Benchmark for barium bromapatite (Ba5(PO4)3Br)

Volume: calculated: r2SCAN 17.08 Å³/atom | experiment: 16.92 Å³/atom (293 K, diffraction)